Computed values

We ran PET-OMat-S (machine-learned potential) on AlScN2 (space group P3m1) and found that its bulk modulus B is 156 GPa.
When In5GaN4As2 (space group P31m) is calculated with SevenNet-0 (machine-learned potential), the bulk modulus B is 80 GPa.
When CaCl2 (space group Fm-3m) is calculated with PBE, the bulk modulus B is 39 GPa.
When Ni3Au3Fe2 (space group Pmmm) is calculated with PET-OMat-S (machine-learned potential), the bulk modulus B is 162 GPa.
We ran revPBE on delta-NbN (remark: doubtful: the cell's symmetry or starting geometry may have kept it from a lower structure) and found that its bulk modulus B is 298 GPa. Experiment gives it a bulk modulus of 292 GPa (single crystal, from measured single-crystal elastic constants).
We ran WC on B1 ScS and found that its bulk modulus B is 110 GPa.
We ran MACE-MPA-0 (machine-learned potential) on Pd4PtFeMn2 (space group Pmm2) (remark: not the ground state) and found that its bulk modulus B is 154 GPa.
We ran revPBE on chalcopyrite SnCdAs2 and found that its bulk modulus B is 46 GPa.
We ran PBE on rock-salt CaO (space group Fm-3m) and found that its bulk modulus B is 106 GPa. Measurements on it find a bulk modulus of 111 GPa (lime, 298 K, isothermal).
We ran EAM (force field) on Mo5W3 (space group Cmm2) and found that its bulk modulus B is 284 GPa.
When ZrHf3Se8 (space group P-4m2) is calculated with SevenNet-0 (machine-learned potential), the bulk modulus B is 97 GPa.
When GaAlCu2O4 (space group Imm2) is calculated with SevenNet-0 (machine-learned potential), the bulk modulus B is 162 GPa.